DFT results

compound, space group, theory, result, experimental value
SnMgLa2O6, "P21/c, No. 14", r2SCAN meta-GGA, volume 13 Å³ per atom, -
B20 RuGe, "P213, No. 198", QSGW with the vertex, band gap by QSGW with the vertex 0.24 eV; least direct gap by QSGW with the vertex 0.37 eV, "band gap = 0.15 eV (B20 cubic, ceramic, electrical resistivity)"